Simulation summary

GAM predicts that GaAg3 (space group P-6m2) has a cell volume per atom of 18 Å^3/atom. AM05 predicts that BiYLi2Te4 (space group P2/m) has a cell volume per atom of 28 Å^3/atom. DFT (r2SCAN) gives Sn5Si (space group P-62m) a cell volume per atom of 25 Å^3/atom. DFT (r2SCAN) predicts that ZnBa3N2O (space group P4/mmm) has a cell volume per atom of 22 Å^3/atom. r²SCAN+SOC predicts that CuPd2Mg6 (space group P-3m1) has a cell volume per atom of 17 Å^3/atom. mBEEF predicts that Pd4HfMg3 (space group P4/mmm) has a cell volume per atom of 16 Å^3/atom. SevenNet-l3i5 (machine-learned potential) predicts that rubidium oxide (space group P63/mmc) has a cell volume per atom of 39 Å^3/atom. Measurements on Rb2O (Fm-3m) find a volume of 25.52 Å³/atom (diffraction). rSCAN gives IrRbSe2 (space group P-3m1) a cell volume per atom of 24 Å^3/atom. MACE-MPA-0 (machine-learned potential) gives Cu3NaO2 (space group P-3m1) a cell volume per atom of 17 Å^3/atom. PET-MAD-S 1.6 (machine-learned potential) predicts that AlTlZnSe3Te (space group P1) ((001) in-plane biaxial strain of -1%) has a cell volume per atom of 28 Å^3/atom. DFT-PBEsol gives Na2Li2SnO4 (space group C2/m) (+1.5% uniaxial strain along [100]) a cell volume per atom of 12 Å^3/atom. MACE-MPA-0 (machine-learned potential) predicts that CoMo2Ti (space group Imm2) has a cell volume per atom of 15 Å^3/atom. PET-MAD-S 1.6 (machine-learned potential) gives WZn2Ag (space group P4/mmm) a cell volume per atom of 15 Å^3/atom. mBEEF predicts that HfPd6Zn (space group P4/mmm) (+1.5% biaxial strain in the (001) plane) has a cell volume per atom of 15 Å^3/atom. EAM (force field) predicts that Cu4Ti3 (space group I4/mmm) ((001) in-plane biaxial strain of -1%) (remark: doubtful: it relaxed to a cell whose proportions differ from the given one's by over 8%) has a cell volume per atom of 14 Å^3/atom. As measured, unstrained Cu4Ti3 (I4/mmm) has a volume of 13.86 Å³/atom (diffraction). vdW-DF3-opt1 gives orthorhombic copper germanide a cell volume per atom of 12 Å^3/atom. HISS gives Al3PtNb2 (space group Cmmm) ((001) in-plane biaxial strain of +2%) a cell volume per atom of 16 Å^3/atom. MS0 gives CsCl-type HfRu a cell volume per atom of 17 Å^3/atom. When it is measured, the volume is 16.90 Å³/atom (diffraction). DFT-PBEsol predicts that ScTlGeF6 (space group P312) has a cell volume per atom of 18 Å^3/atom. mBEEF predicts that PtSr2H4 (space group I4/mmm) has a cell volume per atom of 15 Å^3/atom. DFT (r2SCAN) predicts that AgTaHf (space group P4/nmm) has a cell volume per atom of 19 Å^3/atom. DFT-PBEsol predicts that Sn2Cu5Au (space group Amm2) has a cell volume per atom of 15 Å^3/atom. SevenNet-l3i5 (machine-learned potential) gives aluminum monoselenide (space group Immm) a cell volume per atom of 20 Å^3/atom. MACE-MPA-0 (machine-learned potential) gives PtIr2Si4 (space group R-3m) (at 3 GPa) a cell volume per atom of 15 Å^3/atom. SevenNet-l3i5 (machine-learned potential) gives NbNiGa (space group F-43m) a cell volume per atom of 16 Å^3/atom. hybrid DFT (HSE06) predicts that In2NiCa (space group Cmcm) has a cell volume per atom of 21 Å^3/atom. DFT-PBEsol gives La2PtCuC (space group P4/mmm) a cell volume per atom of 21 Å^3/atom. DFT (r2SCAN) gives K2NaIrH6 (space group Fm-3m) (-0.8% biaxial strain in the (110) plane) a cell volume per atom of 13 Å^3/atom. HSEsol gives LaPdSi (space group I41md) a cell volume per atom of 22 Å^3/atom. DFT-PBEsol gives Al2Mg6Ba (space group P4/mmm) a cell volume per atom of 25 Å^3/atom. PET-OMAD-S+D3(BJ) (machine-learned potential) gives AlPSeS2 (space group C2/m) a cell volume per atom of 22 Å^3/atom. DFT (LDA) gives C-type lutetium pyrosilicate a cell volume per atom of 12 Å^3/atom. Measurements on it find a volume of 12.51 Å³/atom (293 K, diffraction).